Calculated properties

When NaCuO (I4/mmm) is calculated with r2SCAN+rVV10 (remark: without LO-TO splitting), the maximum zone-center phonon frequency (no LO-TO splitting) is 612 cm⁻¹.
We ran r2SCAN+rVV10 on Rb3BiO4 (Pmn21) and found that its volume is 25 Å³/atom.
When wurtzite ZnTe (P63mc) is calculated with r2SCAN, the total magnetic moment per atom is 0.0 μB per atom.
When HSiSr (Cmcm) is calculated with r2SCAN+rVV10, the volume is 20 Å³/atom.
We ran r2SCAN+rVV10 on AsCa3N (P63/mmc) and found that its formation enthalpy is -1.2 eV/atom.
We ran r2SCAN+rVV10 on As2Mn3 (P42/nmc) and found that its total magnetic moment per atom is 0.0 μB per atom. In the lab, As2Mn3 (C2/m) shows a net moment of 0.198 μB/atom (in a field of 10 kOe, at a low temperature, by magnetometry, on a powder).
When NaNb3O9Zn (Cc) is calculated with HSE06, the calculated minimum direct band gap is 3.22 eV.
When Bi2CsS4Tl (R-3m) is calculated with HSE06, the calculated minimum direct band gap is 1.22 eV and the calculated band gap including spin-orbit coupling is 0.71 eV.
When LiHF2 (Pnnm) is calculated with HSE06, the calculated E_g is 10.9 eV.
When MgP2SrZn (P3m1) is calculated with r2SCAN+rVV10, the calculated density is 3.68 g/cm^3, the signed distance to the hull of all other phases (positive above) is 4 meV/atom and the E_coh is 3.50 eV/atom.
When AlB4Li2 (R-3m) is calculated with r2SCAN, from the optical spectrum, the Drude plasma frequency is 5.59 eV.
We ran HSE06 on Au2HgO4 (I41/a) and found that its calculated minimum direct band gap is 2.12 eV.
When MgPbPd6 (Fm-3m) is calculated with r2SCAN, the calculated density is 11.24 g/cm^3, the signed distance to the hull of all other phases (positive above) is 13 meV/atom, the E_coh is 4.02 eV/atom and the D(E_F) is 0.74 per eV per atom.
When MoTc2Ti (Fm-3m) is calculated with r2SCAN, the total magnetic moment per atom is 0.0 μB per atom.
We ran HSE06 on SrCaIBr3 (P21) and found that its calculated minimum direct band gap is 4.90 eV and its calculated band gap including spin-orbit coupling is 4.72 eV.
We ran r2SCAN on LaS3Sb (Pnma) and found that its calculated minimum direct band gap is 1.56 eV.
When KLi3Nb4O12 (R3) is calculated with r2SCAN+rVV10, the calculated E_g is 3.4 eV.
When FH2O5Sc3 (Pmn21) is calculated with r2SCAN, the total magnetic moment per atom is 0.0 μB per atom.
We ran r2SCAN+rVV10, from the Fermi surface on Y3Se4 (Pm-3m) and found that its ⟨ħω_p⟩ is 3.73 eV.
When La4Si3 (I-43d) is calculated with a learned potential, the energy of the lowest competing structure found in a search relative to this crystal (both relaxed with a machine-learning potential, not DFT) is 45 meV/atom.
When ThBi2 (P4/nmm) is calculated with r2SCAN+rVV10, the total magnetic moment per atom is 0.0 μB per atom.
When Cl4Zr (Cmmm) (temperature: 600, bands: hse06, doping: 20) is calculated with Boltzmann transport at a constant relaxation time (r2SCAN's bands fitted to HSE06's, with spin-orbit coupling), the S (n-type, 10²⁰ cm⁻³, 600 K, constant τ) is -328 μV K⁻¹, the conductivity effective mass at an electron concentration of 10²⁰ cm⁻³ and 600 K is 1.41 m_0, the complexity factor (n-type, 10²⁰ carriers/cm³, 600 K) is 3.0, the maximum n-type power factor at 600 K (τ = 10 fs) is 35.5 μW/(cm K²), the n-type PF_max (best axis, 600 K, τ = 10 fs) is 106.8 μW/(cm K²) and the n-type power factor anisotropy at 600 K (best-axis peak over worst-axis value at the same doping) is 427.8.
When rocksalt NNd (temperature: 600) is calculated with scattering in proportion to the density of states in r2SCAN with spin-orbit coupling, the thermopower of the undoped material at 600 K with DOS-proportional scattering is -133 μV K⁻¹.
We ran G0W0@r2SCAN on Na2Sr2Ti4VSi2O16(PO4) (C2) and found that its minimum direct band gap E_g (G0W0 on r2SCAN) is 5.27 eV and its ΔE_g (direct minus fundamental, G0W0 from r²SCAN) is 0.11 eV.
When H2LaNaO3 (P-1) is calculated with HSE06, the calculated minimum direct band gap is 5.40 eV, the calculated density is 4.24 g/cm^3 and the signed distance to the hull of all other phases (positive above) is 47 meV/atom.
We ran isotropic Eliashberg theory in PBEsol on HgMoTi2 (Fm-3m) and found that its superconducting transition temperature from isotropic Eliashberg theory is 0.1 K.
We ran r2SCAN with independent particles and HSE06's gap, where absorption reaches 1 per μm on ordered Cs0.5Rb0.5Br3 (P21/m) (remark: by direct transitions alone, 0.06 eV above the indirect gap) and found that its photon energy at α = 1 × 10⁴ cm⁻¹ is 3.37 eV.
When IrNbNi2 (Pmmn) is calculated with PBEsol, the minimum plasma frequency over all directions is 2.22 eV, the ħω_p (largest principal component) is 2.27 eV, the rms group velocity of electrons at the Fermi energy is 2.58 10⁵ m/s, the resistivity–mean free path product is 28.1 10⁻¹⁶ Ω m², the resistivity × electron MFP, best axis is 27.6 10⁻¹⁶ Ω m² and the ρλ along the worst axis is 28.6 10⁻¹⁶ Ω m².
When Ag2Cl6Zn (C222) is calculated with r2SCAN+rVV10, from the optical spectrum, the Drude plasma frequency is 2.68 eV.
When LuO8TlW2 (P-3m1) is calculated with r2SCAN+rVV10, the calculated density is 6.50 g/cm^3, the signed distance to the hull of all other phases (positive above) is 100 meV/atom and the E_coh is 6.39 eV/atom.
When PdTe3Se2 (P-3m1) is calculated with r2SCAN+rVV10, for the best-conducting or the mean polarisation (remark: above a zero of ε1 at 0.49 eV that is too damped to count), the lowest plasmon energy for the most conductive or the average polarisation is 5.70 eV.
When ordered Ba0.5Ca0.5HfO3 (P42mc) is calculated with PBEsol, the total (electronic + ionic) dielectric constant is 35.